We ran hybrid DFT (HSE06) on KAgO2 in C2/c and found that its highest Gamma-point phonon wavenumber of the calculated cell is 616.0 1/cm.
We ran HSE03+SOC on FrLuO2 in P6_3/mmc and found that its theoretical smallest direct gap is 3.988 eV.
We ran DFT (PBEsol) on SrCa4O5 in C2/m and found that its average volume per atom is 14 Å3/atom.
We ran PET-OMat-S (machine-learned potential) on Y2Pt2Au in Immm and found that its lowest optical-branch frequency at the BZ center (negative for an imaginary mode) is 60.72 1/cm.
We ran DFT (r2SCAN) on LiSnBr3 in P2_1/m (+3.38% [100]/[010] shear strain) and found that its theoretical E_gap is 2.8 eV.
When W3Nb in Ama2 is calculated with DFT (r2SCAN), the theoretical E_gap is 0.0 eV.
When Mg2Hg2ZnS5 in R3m ((11-20) in-plane biaxial strain of -2.25%, no out-of-plane cell relaxation) is calculated with r²SCAN+rVV10, the energy difference ΔE with respect to the unstrained lattice is 11.01 meV atom⁻¹ and the average in-plane stress (σxx + σyy)/2 (tensile > 0) is -3.542 GPa.
We ran DFT (r2SCAN) on Y2HfP3 in I4/mmm (remark: doubtful: two programs disagree under PBEsol) and found that its formation energy per atom is -1.7 eV per atom.
When GaIn3As4 in P-3m1 (+1.5% [1-100]/[0001] shear strain) is calculated with DFT (PBEsol), the lowest optical-branch frequency at the BZ center (negative for an imaginary mode) is 41.66 1/cm.
We ran HISS on wurtzite GaN in P63mc (+2.25% shear strain between [1-100] and [11-20]) (remark: without LO-TO splitting) and found that its highest phonon wavenumber at q = 0 (without LO–TO splitting) is 745 1/cm. In the lab, unstrained GaN (P63mc) shows a highest zone-centre phonon of 692 cm⁻¹ (300 K, inelastic x-ray scattering).
When CuZn2GaTe4 in I-42m ((100) plane strained biaxially by +0.8%) is calculated with MACE-MPA-0 (machine-learned potential), the energy difference ΔE with respect to the unstrained lattice is 0.644 meV atom⁻¹ and the average in-plane stress (σxx + σyy)/2 (tensile > 0) is 0.438 GPa.
When Sn7Se5Te2 in R-3m (on the lattice of Pb7Se5Te2) is calculated with hybrid DFT (HSE06) (remark: doubtful: the gap is so narrow that the bands may be crossed or inverted), the theoretical smallest direct gap is 0.159 eV.
We ran hybrid DFT (HSE06) on Cd2Zn2STeSe2 in Amm2 and found that its theoretical E_gap is 1.1 eV.
We ran DFT (PBEsol) on CsKZrF6 in P312 (-3% biaxial strain in the (10-10) plane) and found that its energy difference ΔE with respect to the unstrained lattice is 2.708 meV atom⁻¹ and its average in-plane stress (σxx + σyy)/2 (tensile > 0) is -0.638 GPa.
When InGa3BAs5 in R3m (on the lattice of InGa3BP5) is calculated with DFT (r2SCAN), the DOS near EF (about ±0.2 eV) is 0.024 states/eV per atom.
When MgHgSn2AsP3 in P1 is calculated with hybrid DFT (HSE06), the ΔE_mix vs. I-4 MgHgSn2As4 and I-4 MgHgSn2P4 is 2.439 meV atom⁻¹.